DFT-LDA gives Co2Cu3 [R-3m] (+3% biaxial strain in the (0001) plane, other dimensions held) a density of states within about 0.2 eV of the Fermi energy of 1.002 states/eV per atom, a spin polarization near the Fermi level of -63.23 % and a largest atomic spin magnetic moment of 1.508 μ_B. DFT (PBEsol) gives HfNbN2 [P-6m2] a unit-cell parameter a of 3.025 angstrom, a lattice parameter c of 5.502 angstrom, a mass per unit volume of 11.40 g/cc, an average nearest-neighbor distance ⟨d_NN⟩ of 2.211 angstrom, a minimum first-shell coordination distance d_min of Nb of 2.199 angstrom and a first-shell Nb bond distance (max.) of 2.199 angstrom. Experimentally, MnSb (P63/mmc) has an ordered moment of 3.3 μB (powder, for Mn, 293 K, form factor extrapolated to H = 0, neutron diffraction). DFT (PBEsol) predicts that hexagonal manganese antimonide (remark: not the ground state) has a density of states within about 0.2 eV of the Fermi energy of 0.936 states/eV per atom, a mean magnitude of the group velocity on the Fermi surface of 3.766 10⁵ m/s and a largest atomic spin magnetic moment of 3.340 μ_B. Experiment gives BaCuB2O5 (C2) a volume of 13.04 Å³/atom (diffraction). DFT (PBE) predicts that BaCuB2O5 [C2] has a volume per atom of 13.7 Å3/atom.